Simulation summary

Calculations on Co2CrTiSb2 (R3m, #160) (+1.5% uniaxial strain along [11-20]) with PBEsol yield a magnetic moment of 0.33 μB/atom. Calculations on LiSbWO6 (Imma, #74) with PET-MAD-S 1.6+D3(BJ) (machine-learned potential) yield a volume of 14.7 Å3/atom. Calculations on In5GaAsBi5 (Pmm2, #25) with PBE+D3(BJ) yield a volume of 27.9 Å3/atom. Calculations on SnMg2SiN4 (I-4, #82) (+0.75% uniaxial strain along [100]) with HSE06@PBE yield a calculated band-gap energy of 3.51 eV. Calculations on rhombohedral AlF3 with PBE yield a volume of 11.6 Å3/atom. In the lab, it shows a volume of 10.92 Å³/atom (diffraction). Calculations on GeTi3O8 (C222, #21) (on the lattice of HfTi3O8) with GFN1-xTB (tight binding) yield a calculated lowest direct band-gap energy E_dir of 2.003 eV. Calculations on CrNbSi (P-62m, #189) with r²SCAN+rVV10 yield a density of electronic states g(E) within roughly 0.2 eV on either side of the Fermi level of 0.496 states/eV per atom. With r2SCAN, we obtain for Ba2CaZr3O9 (P-3m1) a volume of 14.6 Å3/atom. With LDA, we obtain for 2H-SnS2 (-0.5% biaxial strain in the (0001) plane) a volume of 21.6 Å3/atom. With rigid-ion Morse (force field), we obtain for fluorite-type SnO2 (Fm-3m) a volume of 10.9 Å3/atom. Experiment gives SnO2 (P42/mnm) a volume of 11.97 Å³/atom (diffraction). With MS2, we obtain for a 2D sheet of In2SeS (+2.4% biaxial strain in its plane) (remark: doubtful) an EA of 4.60 eV. Calculations on AgYGe (P-62m, #189) (-3% uniaxial strain along [11-20]) with LDA (remark: doubtful: the k-mesh, or the interpolation on it, may be too coarse) yield a density of electronic states g(E) within roughly 0.2 eV on either side of the Fermi level of 0.142 states/eV per atom. With PBE, we obtain for Ta2NaKO6 (P4/mmm, #123) (-2.4% biaxial strain in the (110) plane) a volume of 12.4 Å3/atom. Calculations on PbSc2TiO6 (R32) (at 6 GPa) with rVV10 yield a calculated lowest direct band-gap energy E_dir of 1.728 eV. With PBE+U, we obtain for MnS (R-3m) a largest atomic spin magnetic moment of 4.493 Bohr magnetons. As measured, MnS (α, Fm-3m) has an ordered moment of 5 μB (for Mn, 4.2 K). With r2SCAN, we obtain for CaPtGa (Pnma) a lattice constant a of 7.094 Å, a unit-cell parameter b of 4.419 Å, a unit-cell parameter c of 7.579 Å, a mass per unit volume of 8.522 g/cm3, an average nearest-neighbor distance of 2.722 Å and a shortest bond length from Pt to its first coordination sphere of 2.595 Å. Measurements on it find a = 7.184, b = 4.429, c = 7.595 Å (diffraction, on the paper's own axes). Calculations on Pb2SrBaO6 (P4/mmm, #123) with MACE-MPA-0 (machine-learned potential) yield a volume of 16.1 Å3/atom. With PBE, we obtain for Pb3ZrTi2O9 (Pmm2) (+1% biaxial strain in the (001) plane) a volume of 14.2 Å3/atom. Calculations on SbGa7PAs7 (Cm, #8) with GFN1-xTB (tight binding) yield a volume of 23.5 Å3/atom. With PBEsol, we obtain for SrZrO3 (P4/mbm) a calculated band-gap energy of 3.23 eV. With MACE-MPA-0 (machine-learned potential), we obtain for Ni3Fe3Se8 (C2/m, #12) (-3% biaxial strain in the (001) plane) a volume of 16.2 Å3/atom. Calculations on FeRe2Sr3O9 (P63mc, #186) with PBE+U yield a volume of 13.1 Å3/atom. With LDA, we obtain for W3GeSi5 (Cm, #8) (+1.5% uniaxial strain along [010]) a total energy per atom referenced to zero strain of 4.271 meV atom⁻¹ and an axial stress under uniaxial loading (tensile positive) of 6.708 GPa. Calculations on TaBiCa2O6 (Pmm2, #25) with vdW-DF-C09 yield a me* of 2.03 m0.